Computed values

RuNbO$_{4}$ (Cmmm, No. 65), (100) surface, 9.7 Å film
functional: PBE
electron work function: 4.7 eV

Pt$_{4}$Pd (C2/m, No. 12)
functional: PW91
remark: doubtful: it includes the strain energy of another functional's geometry
ΔH$_{f}$: 0.0 eV/atom

C40 NbSi2 (P6222), (0001) surface, 6.6 Å film
functional: PW91
remark: doubtful: it includes the strain energy of another functional's geometry
surface energy σ: 2.2 J/m2

TiSn$_{2}$S$_{3}$Se$_{3}$ (R3, No. 146)
functional: PBE+D3(BJ)
average volume per atom: 23 Å^3/atom

orthorhombic LaScO3 (Pnma), (100) surface, 8.6 Å film
functional: B3LYP
computed band gap: 5.2 eV
measured: bulk LaScO3 (Pnma): band gap 6.0 eV (onset of optical conductivity)

ordered FeTe$_{0.25}$S$_{1.75}$ (R3, No. 146)
functional: HSEsol
computed band gap: 1.5 eV

BaCl$_{2}$, (10-10)-oriented film, about 14 Å thick
functional: PBE+D3(BJ)
computed smallest direct gap: 4.714 eV

La$_{5}$YO$_{9}$ (R3, No. 146), neutral La vacancy (VLa) (site 3 of 3), 30-atom cell, from the pure elements
functional: PBEsol
formation enthalpy: 12.9 eV

zinc-blende GaSb (F-43m, No. 216), substitutional Si impurity at the Sb site (SiSb), 1 in 16
functional: MACE-MPA-0 (machine-learned potential)
substitution energy: 0.6 eV

ordered Mg$_{0.5}$Zn$_{0.5}$Se (R-3m, No. 166), neutral Zn vacancy (VZn), 28-atom cell, from the pure elements
functional: PBE
formation enthalpy: 2.0 eV

BaMn$_{2}$Sb$_{2}$ (I4/mmm, No. 139), substitutional Sr impurity at the Ba site (SrBa), 1 in 5
functional: PET-OMat-S (machine-learned potential)
remark: doubtful: it relaxed to a cell whose proportions differ from the given one's by over 8%
substitution energy: 0.3 eV

cubic SrF2 (Fm-3m), (110) surface, 4.1 Å film
functional: r²SCAN
surface energy σ: 0.6 J/m2
measured: SrF2 (fluorite, Fm-3m): surface energy 0.42 J/m² (controlled cleavage)

InTe (P63/mmc), sheet, 1 layer
functional: r2SCAN+D3(BJ)
ΔH$_{f}$: -0.4 eV/atom

Na$_{2}$SeO$_{4}$ (Fddd, No. 70)
functional: r²SCAN
mean clamped-ion dielectric constant: 2.391
isotropically averaged refractive index n(λ → ∞): 1.546
measured: refractive index 1.506 (powder, at 589 nm, least principal value, grain immersion)

ordered Hf$_{1.5}$Zr$_{1.5}$N$_{2}$ (Cm, No. 8), substitutional O impurity at the N site (ON) (site 4 of 4), 25% O
functional: PBEsol
N(E) within ~0.4 eV of E$_{F}$: 0.454 states/eV per atom

Ag$_{3}$Cd (P6$_{3}$/mmc, No. 194), (0001) surface, 7.2 Å film
functional: PBEsol
electron work function: 4.6 eV

ScZnInO$_{4}$ (R3m, No. 160), (11-20) surface, 8.6 Å film
functional: PBE
mean nearest-neighbour distance: 2.006 Å
distance between the top and bottom atomic planes of the slab: 7.022 Å
closest atom–atom distance: 1.901 Å

La$_{3}$AgSiS$_{7}$ (P6$_{3}$, No. 173)
functional: r²SCAN
average volume per atom: 23 Å^3/atom
measured: volume 22.67 Å³/atom (293 K, diffraction)

Al5P4As (R3m), (11-20) surface, 7.8 Å film
functional: LDA
electron affinity (EA): 4.6 eV

Sc$_{2}$AlBiO$_{6}$ (R3, No. 146)
functional: MACE-MPA-0 (machine-learned potential)
average volume per atom: 12 Å^3/atom

ordered AlP$_{0.2}$As$_{0.8}$ (I-4m2, No. 119)
functional: HSE06
computed band gap: 2.1 eV

NaAgF$_{2}$ (Pm, No. 6)
functional: PBEsol
lattice parameter along the a axis: 5.754 Å
b-axis lattice constant: 3.250 Å
unit cell dimension c: 8.607 Å
cell angle beta (conventional cell): 90.77 degrees

C15 NbCo2 (Fd-3m), neutral Nb vacancy, 24-atom cell, Nb-rich
functional: PET-OMat-S (machine-learned potential)
formation enthalpy: 2.2 eV

beta-Si$_{3}$N$_{4}$, (0001) surface, 4.4 Å film
functional: GLLB-SC
computed smallest direct gap: 3.493 eV
measured: bulk Si3N4 (γ, spinel, Fd-3m): band gap 5.05 eV (direct)

Ag$_{2}$GeO$_{3}$ (Pmmn, No. 59), (100) surface, 6.1 Å film
functional: r²SCAN
valence band maximum below the vacuum level: 5.6 eV

Ca$_{2}$ZrHfO$_{6}$ (R3m, No. 160)
functional: PBE
electron effective mass m*: 0.48 m_e

Zn$_{3}$GaBN$_{4}$ (Cc, No. 9)
functional: PET-OMAD-S+D3(BJ) (machine-learned potential)
ΔH$_{f}$: -0.2 eV/atom

MoReS4 (Cm)
functional: PBE+D3(BJ)
ΔH$_{f}$: -0.7 eV/atom

L10 NiFe (P4/mmm, No. 123), (110) surface, 5.2 Å film
functional: PBE
N(E) within ~0.2 eV of E$_{F}$: 0.999 states/eV per atom
highest spin magnetic moment among all atomic sites: 3.068 μ_B

Pt2Al3 (P-3m1), neutral O interstitial, under -0.8% of biaxial strain in the (0001) plane, 30-atom cell, Al-rich
functional: r²SCAN
remark: doubtful: it includes the strain energy of another functional's geometry
formation enthalpy: -0.8 eV

FeCu$_{4}$Al$_{5}$ (P4/mmm, No. 123)
functional: r²SCAN
remark: doubtful: it includes the strain energy of another functional's geometry
ΔH$_{f}$: -0.2 eV/atom

AgCu$_{3}$O$_{2}$ (R-3m, No. 166), (0001) surface, 6.2 Å film
functional: PBE
mean nearest-neighbour distance: 1.924 Å
distance between the top and bottom atomic planes of the slab: 5.063 Å
closest atom–atom distance: 1.823 Å